Simulation summary

r2SCAN+D3(BJ) predicts that Br6MgSn (R-3) ((0001)-plane biaxial strain: +3%) has an atomic volume of 29 A^3/atom.
hybrid DFT (HSE06) gives CaInLi2S4 (I-42m) an atomic volume of 21 A^3/atom.
DFT (PBEsol) gives LaSi6Y2 (P6/mmm) an atomic volume of 19 A^3/atom.
GFN1-xTB (tight binding) predicts that AsB2P (P-4m2) (1:1 superlattice) has an atomic volume of 13 A^3/atom.
r2SCAN+rVV10 gives CuAgIn (Cc) an atomic volume of 17 A^3/atom.
DFT (r2SCAN) gives Ag3BiCd2O6 (C2/m) ((010)-plane biaxial strain: -1%) an atomic volume of 16 A^3/atom.
HSEsol predicts that CrF6Rb (R-3) ((0001)-plane biaxial strain: -1.2%) has an atomic volume of 15 A^3/atom.
DFT-LDA gives Cu3In (Pm-3m) an atomic volume of 13 A^3/atom.
PET-OMat-S (machine-learned potential) gives CoNi7Ti4 (P2/m) an atomic volume of 12 A^3/atom.
DFT (PBEsol) gives hafnium indium carbide (Hf2InC) (R3m) an atomic volume of 17 A^3/atom.
PET-MAD-S 1.6 (machine-learned potential) gives NbW2MoB4 (Amm2) an atomic volume of 11 A^3/atom.
When CsIO3 (R3m) is measured, the volume is 20.37 Å³/atom (296 K, diffraction). DFT (r2SCAN) predicts that cesium iodate (CsIO3) (R3m) has an atomic volume of 21 A^3/atom.
DFT-LDA gives CoNbSi (F-43m) an atomic volume of 14 A^3/atom.
DFT (r2SCAN) predicts that Al2As3Ga (I-4m2) (under an applied pressure of 2 GPa) has an atomic volume of 22 A^3/atom.
DFT (PBEsol) gives AsCuO4Pb (P-1) ((001)-plane biaxial strain: +0.75%) (remark: doubtful: a label or description may not fit the structure that was computed) an atomic volume of 15 A^3/atom.
DFT-LDA predicts that Ca2Cl5Rb (Immm) (under an applied pressure of 3 GPa) has an atomic volume of 23 A^3/atom.
DFT (r2SCAN) gives RbRhS2 (P-3m1) an atomic volume of 21 A^3/atom.
LAK gives Al5PSb4 (I-4) (-2.4% biaxial strain in the (001) plane) an atomic volume of 28 A^3/atom.
GAM gives Al2HfV (P4/mmm) an atomic volume of 16 A^3/atom.
When unstrained AgAlO2 (P63/mmc) is measured, the volume is 11.09 Å³/atom (diffraction). hybrid DFT (HSE06) gives 3R-silver aluminate ((10-10)-plane biaxial strain: +2.4%) an atomic volume of 11 A^3/atom.
PET-MAD-S 1.6 (machine-learned potential) predicts that AlCu3S4 (I-42m) (ε_[001] = +1.5%, uniaxial) has an atomic volume of 18 A^3/atom.
r2SCAN+SOC gives AlC2Ti2V (P63mc) an atomic volume of 12 A^3/atom.
DFT-LDA predicts that hexagonal Sb2Te (P-3m1) (ε_[1-100] = -1.6%, uniaxial) has an atomic volume of 30 A^3/atom.
rVV10 gives Sc4SeTe5 (R-3m) an atomic volume of 29 A^3/atom.
vdW-DF3-opt2 gives AlGaNbTi (Pmmm) an atomic volume of 16 A^3/atom.
r2SCAN+D3(BJ)-ATM+SOC predicts that In6P3AsSb2 (P3m1) (-0.5% uniaxial strain along [1-100]) has an atomic volume of 29 A^3/atom.
SOGGA gives KRbLaYTe4 (P2/m) (-0.8% biaxial strain in the (001) plane) an atomic volume of 36 A^3/atom.
DFT (r2SCAN) gives K2LiNaSSe (Pmm2) ((100)-plane biaxial strain: +1%) an atomic volume of 26 A^3/atom.
Experimentally, unstrained LiZnP (F-43m) has a volume of 16.08 Å³/atom (diffraction). DFT (r2SCAN) gives half-Heusler lithium zinc phosphide ((111)-plane biaxial strain: -2%) an atomic volume of 15 A^3/atom.
In experiments on Ta3Sb (Pm-3n), the volume is 18.24 Å³/atom (diffraction). hybrid DFT (HSE06) gives Ta3Sb (Pm-3n) an atomic volume of 18 A^3/atom.
Experiment gives Ba2Bi3 (Immm) a volume of 38.43 Å³/atom (293 K, diffraction). DFT (PBEsol) predicts that Ba2Bi3 (Immm) has an atomic volume of 38 A^3/atom.
hybrid DFT (HSE06) gives Heusler InMnPd2 ((001)-plane biaxial strain: +0.75%) an atomic volume of 17 A^3/atom.